DFT-HSE06 predicts that PbMg₇S₆Se₂ (P3m1) has an average volume per atom of 25 Å³/atom.
GLLB-SC gives B₂O₃-I a calculated direct band gap of 11.16 eV.
HLE17 predicts that RuO₄ (C2/c) (under 1.5 GPa) has a median optical excitation energy of 3.949 eV.
PET-OMat-S (machine-learned potential) gives Mg₂Zn₂S₂TeSe (Pm) an average volume per atom of 25 Å³/atom.
DFT-r2SCAN predicts that SrPd₄O₈ (R3̄m) (under biaxial strain of -1.5% in the (0001) plane) has a unit cell dimension a of 6.108 angstrom, a unit-cell parameter c of 17.98 angstrom, a density of 5.498 g/cm3, an average nearest-neighbor distance ⟨dNN⟩ of 2.073 angstrom, a shortest Pd nearest-neighbour distance of 2.019 angstrom and a longest Pd bond length in the first coordination shell of 2.133 angstrom.
rigid-ion Morse (force field) gives Ba₄Zr₃TiO₁₂ (P4/mmm) (under 6 GPa) an average volume per atom of 14 Å³/atom.
DFT-PBEsol predicts that NaPtO₆I (P312) has a lowest q = 0 optical phonon frequency ν_opt (minus sign if imaginary) of 156.3 1/cm, a mean electronic dielectric constant ε∞ of 4.728, a mean long-wavelength refractive index of 2.174 and a signed birefringence (nε − nω) of -0.721.
HSE12s predicts that urea (CH₄N₂O) (P4̄2₁m) has a conduction-band effective mass of 0.76 m₀.
DFT-r2SCAN gives In₂Se (Pnnm) (under 8 GPa) an average volume per atom of 24 Å³/atom.
DFT-PBEsol gives MnAl (Pm3̄m) (under biaxial strain of -0.5% in the (110) plane) an average volume per atom of 12 Å³/atom.
DFT-r2SCAN gives Sc₄Ni₃In (R3̄m) (in the Sc₄Pd₃In lattice) an incompressibility of 66 GPa.
PET-OMAD-S+D3(BJ) (machine-learned potential) predicts that LuInS₃ (Cmc2₁) has a shear modulus (VRH average) of 13.91 GPa, a Young's modulus (Voigt–Reuss–Hill average) of 36.94 GPa and a Poisson's ratio (Voigt–Reuss–Hill average) of 0.328.
DFT (LDA) predicts that WN (P6₃mc) has a mean density of states in a window of roughly ±0.2 eV centred on EF of 0.703 states/eV per atom and a mean carrier speed at the Fermi energy of 3.902 10⁵ m/s.
r²SCAN+D3(BJ) gives anti-rutile Ti₂N (under biaxial strain of -1.2% in the (100) plane) a calculated band gap of 0.0 eV.
HSE06+D3 gives ZnAs₂Te (R3m) (under biaxial strain of -0.5% in the (0001) plane) an average volume per atom of 24 Å³/atom.
SevenNet-l3i5 (machine-learned potential) predicts that Co3Pd8 (C2/m) has an incompressibility of 177 GPa.
In the lab, YCuS2 (Pnma) shows a volume of 21.06 Å³/atom (diffraction). DFT-HSE06 gives YCuS₂ (P3m1) an average volume per atom of 21 Å³/atom.
r²SCAN+rVV10 predicts that KTaI6 (C2/m) has a calculated direct band gap of 1.403 eV.
Experimentally, unstrained Ni2In3 (P-3m1) has a volume of 17.65 Å³/atom (diffraction). SG4 predicts that Ni₂In₃ (P3̄m1) (-2.4% [0001] uniaxial strain) has an average volume per atom of 17 Å³/atom.
DFT-HSE06 gives YAu₃O₆ (P1̄) (in the ScAu₃O₆ lattice) a calculated direct band gap of 2.835 eV.
DFT-PBEsol predicts that SnHg₃STe₃ (P3m1) (in the SnCd₃STe₃ lattice) has a mean density of states in a window of roughly ±0.2 eV centred on EF of 0.078 states/eV per atom.
DFT-r2SCAN predicts that V₃W₅ (Im3̄m) (+2.4% [111] uniaxial strain) (remark: doubtful) has a strain energy per atom of 5.919 meV atom⁻¹.
DFT-HSE06 gives RbSr₂BiO₅ (Immm) an average volume per atom of 17 Å³/atom.
DFT-r2SCAN predicts that Li₇Al₃ (C2/m) (remark: doubtful) has a mean density of states in a window of roughly ±0.2 eV centred on EF of 0.256 states/eV per atom.